First-principles data

Compound; Space group; Case; Functional; Remark; Formation energy [eV/atom]; experiment
Sc2In3AlN6; Fmmm; Fmmm order with 50% unlike pairs; r2SCAN; -; -0.84; -
Na2Ba6TaBiO12; R-3; -; MACE-MPA-0+D3(BJ) (machine-learned potential); -; -2.62; -
sinoite (disilicon dinitride oxide); -; -; SevenNet-0+D3(BJ) (machine-learned potential); -; -1.75; formation enthalpy = -888 kJ/mol, or -1.84 eV/atom (powder, 298.15 K, Knudsen-cell mass spectrometry)
In3P2Sb; C222; -; PBEsol; -; -0.12; -
MgCu6O7; C2/m; -; PBEsol; -; -0.82; -
GeBiSbS4; R3m; -; LDA; -; -0.44; -
ordered Si0.5Ge2.5P4; Pm; -; LDA; -; 0.25; -
ordered Mo0.25W0.75; Ama2; -; PBE+SOC; -; 0.09; -
Na2ZrWS4; P-6m2; -; PBE; -; -1.01; -
Ba3SrRu2O9; P-3m1; -; SevenNet-0 (machine-learned potential); -; -2.04; -
Pb5Ge11; P3m1; -; WC; doubtful: it includes the strain energy of another functional's geometry; 0.24; -
In2AlP3; P3m1; -; r2SCAN; -; -0.47; -
CrGeAs; Pbca; -; PBE; -; 0.10; -
Na2Ti7Cr2O19; C2/m; -; PBE+U; -; -3.03; -
SrCoCO2; P4/mmm; -; PBEsol; doubtful: it includes the strain energy of another functional's geometry; -0.78; -
WAs; P63mc; -; r2SCAN; -; 0.49; -